Computed values

C3H3F3LiNO3S [P21/c] was studied in r2SCAN+rVV10, where its average volume per atom equals 11.7 Å^3/atom. Measurements on it find a volume of 12.71 Å³/atom (173 K, diffraction).
Within DFT (r2SCAN), orthorhombic Pd2 Th1 Y1 [Amm2, #38] is found to have an average volume per atom of 23.4 Å^3/atom.
Within DFT (r2SCAN), orthorhombic Al4 Hf1 La1 Ni2 [Amm2, #38] is found to have an average volume per atom of 17.3 Å^3/atom.
Within DFT (r2SCAN), hexagonal B8 Fe6 Ta7 [P6/m, #175] is found to have an average volume per atom of 10.7 Å^3/atom.
Within DFT (r2SCAN), orthorhombic Au4 Ca3 Zn4 [Immm, #71] is found to have an average volume per atom of 21.1 Å^3/atom.
Within DFT (r2SCAN), orthorhombic Au1 Ca4 Ge3 [Pmm2, #25] is found to have an average volume per atom of 25.1 Å^3/atom.
monoclinic Dy1 Li2 S4 Sb1 [P2/m, #10] was studied in DFT (r2SCAN), where its average volume per atom equals 20.4 Å^3/atom.
Within DFT (r2SCAN), Nb4CoGa [P4/mcc] is found to have an average volume per atom of 16.3 Å^3/atom.
rhombohedral Bi1 Br6 In1 Na2 [R3, #146] was studied in r2SCAN+rVV10, where its average volume per atom equals 32.8 Å^3/atom.
monoclinic Co2 Ta2 Ti3 [C2/m, #12] was studied in DFT (r2SCAN), where its average volume per atom equals 15.3 Å^3/atom.
LiNp5S8 [P1] was studied in DFT (r2SCAN), where its average volume per atom equals 21.8 Å^3/atom.
Within DFT (r2SCAN), orthorhombic Ba1 Ga1 In2 [Amm2, #38] is found to have an average volume per atom of 28.6 Å^3/atom.
Within DFT (r2SCAN), trigonal Mg2 Rh3 Sn1 [P-3m1, #164] is found to have an average volume per atom of 15.2 Å^3/atom.
Within DFT (r2SCAN), rhombohedral Al2 Au4 La1 Zn1 [R-3m, #166] is found to have an average volume per atom of 19.3 Å^3/atom.
Within DFT (r2SCAN), monoclinic Ga4 Ir2 Sr3 [C2/m, #12] is found to have an average volume per atom of 23.7 Å^3/atom.
tetragonal Fe2 Pd9 Ti1 [P4/mmm, #123] was studied in DFT (r2SCAN), where its average volume per atom equals 14.5 Å^3/atom.